{"formula": "Sn2AgPd2Au", "sg": "P-3m1, no. 164", "xc": "PBEsol", "DOS within ~0.2 eV of EF [states/eV per atom]": 0.280, "shear modulus (VRH average) [GPa]": 25.21, "Young's modulus (Voigt–Reuss–Hill average) [GPa]": 71.12, "C11 [GPa]": 182.7, "C12 [GPa]": 130.0, "C13 [GPa]": 90.42}
{"formula": "NaCl-type barium monosulfide", "case": "-1% biaxial strain in the (001) plane", "xc": "PBE+D3(BJ)", "average volume per atom [Å3/atom]": 31.9, "measured": "unstrained BaS (Fm-3m): volume = 32.58 Å³/atom (diffraction)"}
{"formula": "RbLaO2", "sg": "R-3m", "case": "at 7.5 GPa", "xc": "PET-OMAD-S (machine-learned potential)", "average volume per atom [Å3/atom]": 17.5, "measured": "RbLaO2 (R-3m) at ambient pressure: volume = 19.82 Å³/atom (diffraction)"}
{"formula": "w-boron nitride", "sg": "P63mc, no. 186", "case": "+0.75% shear strain between [11-20] and [0001]", "xc": "SCAN", "orientationally averaged effective hole mass (harmonic average) [m_0]": 0.662, "E_strain [meV/atom]": 0.331, "σ_shear [GPa]": 2.679}